Calculated properties

Formula  Symmetry  Case  Functional  Remark  Atomic volume [Å³/atom]  measured
Tb3CoPt2Ga3  P-62m  -  PBE  -  19.3  -
Al4 Au1 Cu1  Cccm, orthorhombic  -  EAM (force field)  -  17.3  -
Fe2 Ni1  I4/mmm, tetragonal  -  MEAM (force field)  -  11.6  -
Lu1 O3 Y1  P3m1, trigonal  -  PBEsol  -  12.8  -
N2 Nb1 V1  P4/mmm, tetragonal  -  revTPSS  -  10.1  -
Na2Zn2SiSe  P4mm  -3% biaxial strain in the (001) plane  PBEsol  -  19.6  -
Co17 Eu1 Nd1  R3m, rhombohedral  -  PBE+U  -  13.0  -
Al1 Li1 Zn1  P4mm, tetragonal  -  SevenNet-0 (machine-learned potential)  -  17.3  -
Cd3 Mg3 Mn2 O8  Pmm2, orthorhombic  -  SevenNet-l3i5 (machine-learned potential)  not the ground state  11.6  -
Co1 Ir2 Ni1 Si4  Pm, monoclinic  (001) in-plane biaxial strain of -1.5%  SevenNet-0 (machine-learned potential)  -  13.0  -
Fe1 Mn1 Pd5 Pt1  Pmmm, orthorhombic  -  PBE  -  14.9  -
ordered Ga0.5In0.5N  R-3m, rhombohedral  (0001) in-plane biaxial strain of -2.4%  GFN1-xTB (tight binding)  -  12.3  -
corundum-type In2S3  -  (10-10) in-plane biaxial strain of +1%  PBE  -  23.2  unstrained In2S3 (R-3c): volume 21.83 Å³/atom (diffraction)
Ba1 O6 Sn1 Sr1 Zr1  F-43m, cubic  -  LDA  -  13.6  -
Co1 Ru1 Si4  R-3m, rhombohedral  at p = 12 GPa  PET-OMat-S (machine-learned potential)  -  13.2  -
Hg3 Se1 Te2  I-4m2, tetragonal  -  PBEsol  -  32.6  -
Al1 Bi2 Fe1 O6  R3, rhombohedral  under uniaxial strain of -1% in the [0001] direction  MACE-MPA-0 (machine-learned potential)  not the ground state  12.3  -
Ag2 Bi1 P1 Sr1  I4mm, tetragonal  -  PBEsol  -  23.3  -
rock-salt NbC  -  -  PBE  -  11.3  volume 11.16 Å³/atom (diffraction)
ordered Sn0.25Si0.25Ge0.5  P3m1, trigonal  under uniaxial strain of -1.2% in the [11-20] direction  PET-MAD-S 1.6+D3(BJ) (machine-learned potential)  -  24.7  -
ordered W0.6Mo0.4  I4/mmm, tetragonal  -  LAK  -  16.2  -
Li2 O2 Pb1  C2/c, monoclinic  -  WC  -  14.6  -
C3 Si2 Zr1  I-4m2, tetragonal  -  PBEsol  -  12.2  -
Nb1 S5 Se3 W3  P3m1, trigonal  -  rev-vdW-DF2  -  19.2  -
Al2 Si1  P-3m1, trigonal  -  PBEsol  -  15.5  -
Cs1 F6 K1 W1  F-43m, cubic  -  LDA  -  16.9  -
Ag1 Re1  Cmmm, orthorhombic  -  PET-OMat-S (machine-learned potential)  -  16.2  -
Cu1 Te1  P63/mmc, hexagonal  -  r2SCAN  -  24.9  Cu1 Te1 (Pmmn): volume 21.37 Å³/atom (diffraction)
Ge1 Hf1 In2 O7  Cm, monoclinic  -  PBE  -  14.8  -
B3 Ga3 N4 Sb2  P3m1, trigonal  -  rev-vdW-DF2  -  14.8  -
Ge7Si  C2/m  +1% biaxial strain in the (001) plane  GFN1-xTB (tight binding)  -  24.4  -
Co1 Mn1 Se2 Zr2  R3m, rhombohedral  (0001) in-plane biaxial strain of -2%  PBE  -  16.5  -